DFT results

Formula, Symmetry, System, Theory, Remark, Highest optical phonon frequency at Γ [cm-1], experiment
CaYCu2Ga4, No. 38, -, GGA-PBEsol, without LO-TO splitting, 233, -
rhombohedral KNbO3, No. 160, -, GGA-PBEsol, without LO-TO splitting, 566, highest zone-centre phonon = 600 cm⁻¹ (A1(TO) frequency)
ZrHfNbN3, No. 156, ε_biax = -0.75% in the (0001) plane, PET-OMat-S (machine-learned potential), without LO-TO splitting, 523, -
BeZnGe2As4, No. 82, -0.5% uniaxial strain parallel to [110], SevenNet-l3i5+D3(BJ) (machine-learned potential), without LO-TO splitting, 519, -
BaSrCa2As2O, No. 107, using the BaSrCa2Sb2O cell parameters, MACE-MPA-0 (machine-learned potential), without LO-TO splitting, 285, -
La3PdAl3Si2, No. 189, -, GGA-PBEsol, without LO-TO splitting, 289, -
BaPdAs2, No. 63, -, SevenNet-l3i5 (machine-learned potential), without LO-TO splitting, 186, -
c-TiS2, -, under +6.75% shear between [110] and [001], r²SCAN, without LO-TO splitting, 392, -
CaCuAg, No. 74, -, MACE-MPA-0 (machine-learned potential), without LO-TO splitting, 174, -
Pb3MgZnTe5, No. 160, -, GGA-PBEsol, without LO-TO splitting, 209, -
Pb2CdSn2S5, No. 166, "(0001)-plane biaxial strain: +1.5%, cell clamped out of plane", GGA-PBEsol, without LO-TO splitting, 230, -
AlGaNP, No. 1, +0.75% uniaxial strain parallel to [100], PET-MAD-S 1.6 (machine-learned potential), without LO-TO splitting, 683, -